First-principles data

Calculations on hafnium zirconium titanium nitride (HfZr₂TiN₄) in #25 (uniaxial strain ε = -0.75% along [100]) with PW91 yield a DOS near EF (about ±0.2 eV) of 0.374 states/eV per atom.
Calculations on CaMg₂AsBi in #156 with PET-OMat-S+D3(BJ) (machine-learned potential) yield an E_f of -0.70 eV per atom.
Calculations on TaNbC in P3m1 with PET-OMAD-S (machine-learned potential) (remark: without LO-TO splitting) yield an ω_max(Γ) of 660 cm-1.
Calculations on MoPt2-type VPt₂ with DFT-PBEsol yield an E_f of -0.58 eV per atom. In experiments on VPt2 (Immm), the formation enthalpy is -111.6 kJ/mol (direct synthesis calorimetry at 1473 K).
Calculations on Lu2CdSe4 in Fd-3m (+1.5% biaxial strain in the (110) plane) with DFT-PBE yield a calculated energy gap of 0.54 eV.
With GFN1-xTB (tight binding), we obtain for TiSi₆C₇ in #160 ((0001) in-plane biaxial strain of +0.75%) a calculated smallest direct gap of 0.862 eV.
Calculations on Sb in #221 (at 2 GPa) with DFT-PBEsol (remark: doubtful) yield a DOS near EF (about ±0.2 eV) of 0.462 states/eV per atom.
Calculations on W2MoGeSi5 in Cm with PET-OMAD-S (machine-learned potential) (remark: without LO-TO splitting) yield an ω_max(Γ) of 411 cm-1.
With HSE06@PBE, we obtain for antifluorite Li₂Te a calculated energy gap of 3.11 eV.
With rigid-ion Morse (force field), we obtain for ordered Sn₀.₂₅Si₀.₇₅O₂ in #5 ((001) in-plane biaxial strain of -2.4%) a V/N of 14.1 Å3/atom.
With PBE+D3(BJ), we obtain for tantalum tin sulfide (Ta₂SnS₆) in #12 a DOS near EF (about ±0.2 eV) of 0.219 states/eV per atom.
With DFT-r2SCAN, we obtain for Hf₃SiO₈ in #47 (remark: doubtful: it includes the strain energy of another functional's geometry) an E_f of -3.23 eV per atom.